Simulation summary

[r2SCAN] Ge32 Nb1 Si31 (space group P-43m) (remark: the magnetic order is undecided): largest atomic magnetic moment = 0.59 Bohr magnetons, Js = 0.01 T, energy of the lowest non-ferromagnetic order relative to the ferromagnetic state = 0.0 meV per magnetic atom
[r2SCAN+U+rVV10] Mn3 Ni1 O8 (space group R-3m) (remark: the magnetic order is undecided): largest atomic magnetic moment = 2.68 Bohr magnetons, Js = 0.85 T, energy of the lowest non-ferromagnetic order relative to the ferromagnetic state = 0.0 meV per magnetic atom
[r2SCAN+U] Ba16 Co15 Mn1 O48 (space group P-1) (remark: the magnetic order is undecided): largest atomic magnetic moment = 2.54 Bohr magnetons, Js = 0.00 T
[r2SCAN] Cu16Zn8Sn7MoS32 (space group I-4) (remark: the magnetic order is undecided): largest atomic magnetic moment = 1.17 Bohr magnetons, Js = 0.02 T, energy of the lowest non-ferromagnetic order relative to the ferromagnetic state = 0.0 meV per magnetic atom
[r2SCAN+U] Mo1 O7 P2 (space group Pa-3) (remark: the magnetic order is undecided): largest atomic magnetic moment = 1.14 Bohr magnetons
[r2SCAN+U] Mn2 O5 Tm1 (space group Pbam) (remark: 4f moments left out): largest atomic magnetic moment = 3.27 Bohr magnetons, Js = 0.00 T, energy of the lowest non-ferromagnetic order relative to the ferromagnetic state = -8 meV per magnetic atom
[HSE06+D3] Cu7RuV8O32 (space group P1) (remark: the magnetic order is undecided): largest atomic magnetic moment = 1.49 Bohr magnetons, Js = 0.07 T, energy of the lowest non-ferromagnetic order relative to the ferromagnetic state = -1 meV per magnetic atom
[r2SCAN] Ba2 Cu2 La1 O8 Ta1 (space group P4/mmm): largest atomic magnetic moment = 0.51 Bohr magnetons, Js = 0.00 T, energy of the lowest non-ferromagnetic order relative to the ferromagnetic state = -74 meV per magnetic atom
[r2SCAN] ordered FeGa0.2Al0.8 (space group Pmmm): largest atomic magnetic moment = 2.29 Bohr magnetons, Js = 0.00 T, absolute value of the spin polarization at EF = 0.00 %, energy of the lowest non-ferromagnetic order relative to the ferromagnetic state = -53 meV per magnetic atom
[r2SCAN] Mn15 Ni16 Sn1 (space group Fm-3m): largest atomic magnetic moment = 3.80 Bohr magnetons, Js = 2.08 T, absolute value of the spin polarization at EF = 51 %, energy of the lowest non-ferromagnetic order relative to the ferromagnetic state = 21 meV per magnetic atom
[r2SCANh] Ba1 Ni1 O5 Y2 (space group Immm): largest atomic magnetic moment = 1.60 Bohr magnetons, Js = 0.00 T, energy of the lowest non-ferromagnetic order relative to the ferromagnetic state = -63 meV per magnetic atom
[r2SCAN] Ir7TcN16 (space group P1): largest atomic magnetic moment = 1.11 Bohr magnetons, Js = 0.00 T, energy of the lowest non-ferromagnetic order relative to the ferromagnetic state = -20 meV per magnetic atom
[r2SCAN+U] Cr4 O32 P8 Rh1 Sn3 (space group Cm) (remark: the magnetic order is undecided): largest atomic magnetic moment = 2.99 Bohr magnetons, Js = 0.27 T, absolute value of the spin polarization at EF = 100 %, energy of the lowest non-ferromagnetic order relative to the ferromagnetic state = -1 meV per magnetic atom
[r2SCAN+U] orthorhombic gadolinium manganite: largest atomic magnetic moment = 6.85 Bohr magnetons, Js = 0.60 T, energy of the lowest non-ferromagnetic order relative to the ferromagnetic state = -11 meV per magnetic atom
[r2SCAN] Hf1 Se4 Ta1 (space group Pm) (remark: the magnetic order is undecided): largest atomic magnetic moment = 0.38 Bohr magnetons, Js = 0.08 T, absolute value of the spin polarization at EF = 100 %, energy of the lowest non-ferromagnetic order relative to the ferromagnetic state = 0.0 meV per magnetic atom
[HSEsol] Ba8 Co1 Nb7 O28 (space group Cm) (remark: the magnetic order is undecided): largest atomic magnetic moment = 2.35 Bohr magnetons, Js = 0.05 T
[r2SCAN] Ge15 O56 Ru1 Sc16 (space group R-3m) (remark: the magnetic order is undecided): largest atomic magnetic moment = 1.19 Bohr magnetons, Js = 0.03 T
[r2SCAN] Hf2CoPd (space group Fm-3m) (remark: the magnetic order is undecided): largest atomic magnetic moment = 1.50 Bohr magnetons, Js = 0.11 T, absolute value of the spin polarization at EF = 7 %, energy of the lowest non-ferromagnetic order relative to the ferromagnetic state = 3 meV per magnetic atom
[r2SCAN+rVV10] Bi25 O38 (space group P1) (remark: the magnetic order is undecided): largest atomic magnetic moment = 0.25 Bohr magnetons, Js = 0.01 T, energy of the lowest non-ferromagnetic order relative to the ferromagnetic state = 0.0 meV per magnetic atom
[r2SCAN] Co1 Fe1 Si1 (space group P-3m1): largest atomic magnetic moment = 2.92 Bohr magnetons, Js = 1.09 T, absolute value of the spin polarization at EF = 100 %, energy of the lowest non-ferromagnetic order relative to the ferromagnetic state = 70 meV per magnetic atom
[r2SCAN+rVV10] Ba6 Ge1 O2 (space group C2/m): largest atomic magnetic moment = 0.05 Bohr magnetons, Js = 0.00 T, absolute value of the spin polarization at EF = 69 %, energy of the lowest non-ferromagnetic order relative to the ferromagnetic state = 64 meV per magnetic atom
[r2SCAN+U+rVV10] Br1 Mn2 O6 Sb3 (space group P2/c): largest atomic magnetic moment = 4.10 Bohr magnetons, Js = 0.00 T, energy of the lowest non-ferromagnetic order relative to the ferromagnetic state = -16 meV per magnetic atom
[r2SCAN] zinc-blende cobalt(II) oxide: largest atomic magnetic moment = 2.29 Bohr magnetons, Js = 0.00 T, energy of the lowest non-ferromagnetic order relative to the ferromagnetic state = -145.7 meV per magnetic atom; vs measured: CoO (Fm-3m): ordered moment 3.864 μB (for Co, 100 K, neutron powder diffraction)
[r2SCAN] B2 Eu3 O6 (space group C2/c): largest atomic magnetic moment = 6.74 Bohr magnetons, Js = 1.65 T, energy of the lowest non-ferromagnetic order relative to the ferromagnetic state = 5 meV per magnetic atom